We ran DFT (PBE) on orthorhombic Ba2CdGeO5 [Pmm2] (under 3 GPa) and found that its volume is 16.7 Å³ per atom. When trigonal Co2Cu [P-3m1] ((0001)-plane biaxial strain: +3%, cell clamped out of plane) is calculated with MEAM (force field), the energy relative to the unstrained cell is 25.97 meV/atom and the mean in-plane stress, positive in tension is 11.15 GPa. When monoclinic AuCuSn2 [C2/m] (-2% uniaxial strain parallel to [001]) is calculated with DFT (PBE), the longest distance from Au to its first shell of neighbours is 2.869 Å and the mean transverse strain is 0.539 %. Measurements on Fe (Im-3m) find a longitudinal speed of sound of 5.95 km/s (polycrystal, 295 K), a transverse speed of sound of 3200 m/s and a Debye temperature of 453 K (calorimetric, heat capacity Debye fit). We ran CHGNet 0.3.0 (machine-learned potential) on α-elemental iron and found that its longitudinal speed of sound in a polycrystal is 4.226 km/s, its transverse speed of sound in a polycrystal is 1.786 km/s and its elastic Debye temperature is 266.1 K. We ran vdW-DF on La2CoSiO6 [P4/mmm] (on the lattice of La2CoTiO6) and found that its density of states within about 0.2 eV of the Fermi level is 0.291 states/eV per atom and its spin polarisation near the Fermi level is -66.41 %. We ran MACE-MPA-0 (machine-learned potential) on trigonal CdMg3O4 [P3m1] and found that its shear modulus (Hill average) is 35.76 GPa, its Young's modulus (Hill average) is 95.97 GPa, its elastic constant C11 is 150.5 GPa, its elastic constant C12 is 76.51 GPa, its elastic constant C13 is 74.14 GPa and its elastic constant C33 is 159.7 GPa. In the lab, unstrained CoNi3 (Fm-3m) shows an ordered moment of 1.9 μB (for Co, neutron diffraction). When rhombohedral CoNi3 [R-3m] (-1.5% uniaxial strain parallel to [0001]) is calculated with DFT (PBEsol), the density of states within about 0.2 eV of the Fermi level is 1.220 states/eV per atom, the mean Fermi velocity is 2.959 10⁵ m/s, the spin polarisation near the Fermi level is -73.89 %, the largest spin moment on one atom is 1.728 μB, the energy relative to the unstrained cell is 3.325 meV/atom and the uniaxial stress, positive in tension is -6.202 GPa. When orthorhombic CsO (caesium peroxide) [Immm] (+3% uniaxial strain parallel to [001]) is calculated with DFT (PBE), the hole mass (harmonic mean over directions) is 2.048 m_e. When α-quartz SiO2 [P3221] (-0.8% biaxial strain in the (0001) plane) is calculated with DFT-LDA, the strain normal to the (0001) plane is 0.172 %. When tetragonal MgZnO2 [P4/mmm] (+3% biaxial strain parallel to (001)) is calculated with PET-OMat-S+D3(BJ) (machine-learned potential), the energy relative to the unstrained cell is 13.35 meV/atom and the mean in-plane stress, positive in tension is 6.813 GPa. We ran DFT (PBE) on monoclinic HfTi3VN5 [Cm] and found that its density of states within about 0.2 eV of the Fermi level is 0.425 states/eV per atom. We ran SevenNet-l3i5 (machine-learned potential) on In4Ga3As7 [R3m] (R3m order with 29% unlike pairs) and found that its formation energy is -0.26 eV per atom. We ran PET-OMat-S (machine-learned potential) on cubic MnRuPtGa [F-43m] and found that its longitudinal speed of sound in a polycrystal is 4.859 km/s, its transverse speed of sound in a polycrystal is 2.533 km/s and its elastic Debye temperature is 348.5 K. We ran DFT (PBE) on cubic NaBaNbBiO6 [F-43m] (under 8 GPa) and found that its density of states within about 0.2 eV of the Fermi level is 0.172 states/eV per atom. When ZnSiN2 [P3m1] is calculated with DFT (PBEsol) (remark: without LO-TO splitting), the highest zone-center phonon is 989 cm⁻¹. We ran HSE06@PBE on orthorhombic BaSnZr2O6 [Pmm2] and found that its computed band gap is 4.19 eV. As measured, Sr2InTaO6 (C2/m) has a volume of 13.61 Å³/atom (diffraction). When tetragonal Sr2InTaO6 [P4/mmm] is calculated with MACE-MPA-0 (machine-learned potential), the volume is 14.2 Å³ per atom. When cubic gallium(III) antimonide (+1% biaxial strain parallel to (001)) is calculated with r2SCAN meta-GGA, the energy relative to the unstrained cell is 1.405 meV/atom and the mean in-plane stress, positive in tension is 0.902 GPa. When monoclinic LuAlO3 (lutetium orthoaluminate) [C2/m] is calculated with DFT (PBE), the volume is 11.7 Å³ per atom. We ran DFT (PBEsol) on orthorhombic BaSr2Ti3O9 [Cmmm] ((001)-plane biaxial strain: +2%, cell clamped out of plane) (remark: doubtful) and found that its energy relative to the unstrained cell is 11.82 meV/atom. When tetragonal RuCoAl [I4mm] is calculated with DFT (PBEsol), the density of states within about 0.2 eV of the Fermi level is 0.783 states/eV per atom, the mean Fermi velocity is 2.860 10⁵ m/s, the spin polarisation near the Fermi level is 12.52 % and the largest spin moment on one atom is 1.425 μB. We ran PET-MAD-S 1.6 (machine-learned potential) on trigonal Al2NP [P3m1] (+2% biaxial strain parallel to (0001)) and found that its energy relative to the unstrained cell is 7.950 meV/atom and its mean in-plane stress, positive in tension is 4.080 GPa. When trigonal Cd2SeTe [P3m1] (+3% biaxial strain parallel to (0001)) is calculated with DFT (PBE), the lattice constant a is 4.653 Å, the lattice constant c is 7.228 Å, the density is 5.285 g/cm³, the mean distance to the nearest neighbour is 2.752 Å, the shortest distance from Cd to its first shell of neighbours is 2.688 Å and the longest distance from Cd to its first shell of neighbours is 2.866 Å. When trigonal Co2NiSi6 [P-3m1] (-0.5% biaxial strain parallel to (0001)) is calculated with DFT (PBEsol), the lattice constant a is 3.740 Å, the lattice constant c is 9.294 Å, the density is 5.090 g/cm³, the mean distance to the nearest neighbour is 2.283 Å, the shortest distance from Ni to its first shell of neighbours is 2.310 Å and the longest distance from Ni to its first shell of neighbours is 2.360 Å. When Sr2TiSnO6 [Fm-3m] is calculated with DFT (PBEsol) (remark: doubtful), the hole mass (harmonic mean over directions) is 1.090 m_e. When tetragonal KCaI3 (potassium calcium triiodide) [P4/mbm] is calculated with PW91, the computed band gap is 3.77 eV. When ilmenite-type manganese metastannate is calculated with r²SCAN+rVV10, the largest spin moment on one atom is 4.527 μB. We ran MACE-MPA-0 (machine-learned potential) on NaLuZr2O6 [Fm-3m] and found that its longitudinal speed of sound in a polycrystal is 6.779 km/s, its transverse speed of sound in a polycrystal is 3.484 km/s and its elastic Debye temperature is 480.7 K. When hexagonal Sc5GaN6 [P-6m2] is calculated with DFT (PBEsol), the transverse speed of sound in a polycrystal is 4.127 km/s and the elastic Debye temperature is 588.3 K. We ran DFT (PBEsol) on trigonal CaMg2PBi [P3m1] and found that its bulk modulus is 47 GPa. When tetragonal MnNb2O6 (manganese(II) niobate) [P42/mnm] is calculated with DFT (PBE), the computed band gap is 0.42 eV. When tetragonal SnAl7 [P4/mmm] is calculated with DFT (PBEsol), the volume is 17.6 Å³ per atom.